Cd4Te3Se (space group Pmm2) / HSE06 / calculated minimum direct energy gap 1.39 eV
SbAsSe3 (space group P21/c), temperature: 300 / r2SCAN+rVV10 / lattice contribution to the c-axis thermal conductivity at room temperature from Boltzmann transport theory at the r2SCAN level 2.61 W/mK
Ga2TeS2 (space group I41md) / r2SCAN / ΔHf -0.7 eV/atom
Ba2AuTaO6 (space group P21/m), (010) face / r2SCAN (remark: may be polar) / surface energy 1.3 J m-2
LaMg4Pd (space group Pmma) / r2SCAN with the coupling to phonons / Sommerfeld coefficient γ (r2SCAN, SOC-corrected where applicable) 15.80 mJ/(mol K²)
TlSb3S5 (space group P21/c) / r2SCAN+rVV10 / cell volume per atom 26 A^3/atom [experimental value: volume 25.59 Å³/atom (diffraction)]
ThCoGe2 (space group Cmcm) / r2SCAN / cell volume per atom 18 A^3/atom
Ti8ON3 (space group C2/m) / r2SCAN / ρ 4.97 g cm⁻³ / energy relative to the most stable decomposition products 20 meV per atom / cohesive energy (E_coh) 6.13 eV/atom / electronic density of states at the Fermi level N(EF) 0.86 per eV per atom
Ba2PaO4 (space group Pbam), (110) face / r2SCAN / surface energy 0.6 J m-2
LiCaMgSiN3 (space group C2/m) / r2SCAN with the gap of HSE06, with independent particles / extinction coefficient k of the film at 193 nm 0.82 / refractive index n of the film at 193 nm 2.76
MgBeO2 (space group I-42d) / r2SCAN / calculated energy band gap 5.5 eV
CoC6N6H3 (space group P-31m) / r2SCAN+rVV10 / ρ 1.86 g cm⁻³ / energy relative to the most stable decomposition products 406 meV per atom / cohesive energy (E_coh) 5.14 eV/atom
HoTl (space group Pm-3m), (110) surface / r2SCAN / electron work function 3.8 eV
Ti2MoPd (space group P4/mmm) / r2SCAN, for the best-conducting or the mean polarisation (remark: above a zero of ε1 at 1.25 eV that is too damped to count) / lowest plasmon energy (best-conducting or mean polarization) 11.16 eV
Zn5In2Te8 (space group C2), temperature: 300, grain: 20 / Boltzmann equation in r2SCAN / r2SCAN BTE lattice thermal conductivity at room temperature, averaged over x, y and z 4.43 W/mK / κ_lat along the lowest-conductivity axis (T = 300 K, BTE, r²SCAN) 3.39 W/mK / anisotropy factor κ_lat(max)/κ_lat(min) at room temperature from the BTE with the r2SCAN meta-GGA 1.52 / average phonon linewidth-to-frequency ratio at room temperature from the Boltzmann transport equation with r2SCAN 1.01 % / wave-like tunneling fraction of the lattice thermal conductivity at room temperature from the Boltzmann transport equation with r2SCAN 2.34 % / average lattice thermal conductivity at room temperature for a grain size of 20 nm (r2SCAN) 1.19 W/mK
Ho3Pt (space group Pnma) / r2SCAN (remark: 4f moments left out; the magnetic order is undecided) / maximum local moment m_max 0.04 μ_B / spontaneous magnetization 0.05 T / spin polarization ratio at the Fermi energy (absolute value) 16 % / energy of the lowest non-ferromagnetic order relative to the ferromagnetic state 4 meV per magnetic atom
SiS (space group Cmcm) / r2SCAN / cell volume per atom 23 A^3/atom
MoAl3 (space group Immm) / G₀W₀@r2SCAN / G0W0 electron lifetime at 2 eV 7.1 fs / inelastic mean free path of electrons at 2 eV from one-shot GW 3.5 nm / inelastic mean free path of electrons at 5 eV from one-shot GW 1.6 nm / τh at 2 eV (G₀W₀) 10.8 fs / hole IMFP at 2 eV (G0W0) 3.6 nm
PbZrO4 (space group I41/a) / strained cells' stresses (r2SCAN) / longitudinal modulus M passed to AMSET 228 GPa
SrCaCd2O4 (space group R-3m) / an independent-particle absorption spectrum (r2SCAN, shifted to HSE06's gap) / calculated offset of the absorption edge above Eg 0.47 eV / optical birefringence at 589 nm 0.035 / refractive index at a wavelength of 589 nm 2.06
Hf2CuGe4 (space group Cmcm) / r2SCAN+rVV10 / ΔHf -0.5 eV/atom
RbPtAg (space group Pc) / HSE06, intrinsic part, bands filled at 300 K / HSE06 SHC 391 ħ/e S/cm / collinear spin Hall conductivity from HSE06 with spins parallel to the spin current 680 ħ/e S/cm
2H-CuScO2 / PBEsol, with HSE06's band energies / μ(m*_DOS/m0)^(3/2) for holes 240 cm² V⁻¹ s⁻¹ / basal-plane hole mobility (tetragonal, trigonal or hexagonal crystal) 6 cm² V⁻¹ s⁻¹
MgIn2SnO6 (space group R3) / TASK / calculated smallest vertical gap minus fundamental gap at the TASK level 0.05 eV
NdBiO2Br2 (space group P4mm) / HSE06 (remark: 4f levels left out) / calculated energy band gap 3.2 eV
CrB-type YCo / r2SCAN / compression modulus 70 GPa
TlFeMo2O8 (space group Pnma), (001) face / r2SCAN+U / surface energy 0.3 J m-2
BiRhS (space group P213) / G₀W₀@r2SCAN (with r2SCAN's spin-orbit coupling added) / calculated min. direct gap (G0W0, incl. SOC) 1.10 eV / calculated G0W0+SOC direct–fundamental gap difference 0.30 eV
SnTe5 (space group P2/m) / optB86b-vdW / magnetic moment per atom 0.0 Bohr magnetons per atom
K5AgI4 (space group I4/mmm), temperature: 300, carriers: holes, doping: 19 / phonons at Γ and the response to a field (r2SCAN+rVV10) / relative permittivity εr (static, AMSET input) 5.3 / effective phonon energy for polar optical scattering 16 meV
La2CoIrO6 (space group P21/c) / r2SCAN / cell volume per atom 12 A^3/atom
Mo2TeS3 (space group P3m1) / vdW-DF-cx / cell volume per atom 19 A^3/atom